Simulation summary

## TlPbGeO3F [P-6m2]
r2SCAN results
average volume per atom: 20 Å³ per atom

## La₄SbS₇ [P4̄m2, no. 115]
r2SCAN results
theoretical density: 5.240 g/cm³
mean NN distance: 2.919 Å
lattice constant a: 4.085 Å
c-axis lattice parameter: 17.12 Å
mean distance d_avg of the 8 nearest atoms from the Sb site: 3.124 Å

## MoCu3Se4 [P-43m]
HSE06 results
average volume per atom: 23 Å³ per atom

## intermetallic Zr₃Ni₃Al₂Ga [Amm2, no. 38]
PBEsol+DMFT results
calculated E_g: 0.0 eV

## FePt5 [Cmmm]
PET-OMat-S (machine-learned potential) results
remark: without LO-TO splitting
top zone-centre optical mode: 191 cm^-1

## Li₂MnTeO₆ [R3, no. 146], parallel (FM) spin order
PBEsol results
calculated E_g: 0.8 eV

## manganese bromide MnBr₂ [C2/m, no. 12]
HSE06+D3(BJ) results
calculated E_g: 4.4 eV
measured: MnBr2 (P-3m1): band gap = 4.4 eV (film, 1 layer, 1.7 K, scanning tunnelling spectroscopy)

## Mg5STe4 [Imm2]
PBEsol results
lowest q = 0 optical phonon frequency ν_opt (minus sign if imaginary): 37.74 cm^-1

## Sn₂Pb₂GeSTe₄ [Imm2, no. 44], -0.5% (001) biaxial strain
SevenNet-l3i5 (machine-learned potential) results
ΔE vs. the undeformed cell: 0.476 meV/atom
half-trace of the in-plane stress tensor (compression negative): -0.488 GPa

## AlB2-type CrB₂
BEEF-vdW results
remark: doubtful
MAE per atom (> 0 for easy axis): 0.038 meV/atom
magneto-crystalline anisotropy energy (MAE) per volume (positive values favour an easy axis): 0.799 MJ/m³
atomic orbital magnetic moment (most magnetic element): -0.022 μB

## Cu3Au-type Ni₃In, ferromagnetic configuration
r2SCAN results
density of electronic states g(E) within roughly 0.4 eV on either side of the Fermi level: 0.751 states/eV per atom
spin polarization near E_F: -52.33 %
max. atomic spin moment m_s: 0.337 μB

## strontium arsenide Sr₃As₂ [R3̄c, no. 167]
PET-OMat-S (machine-learned potential) results
lowest q = 0 optical phonon frequency ν_opt (minus sign if imaginary): 69.91 cm^-1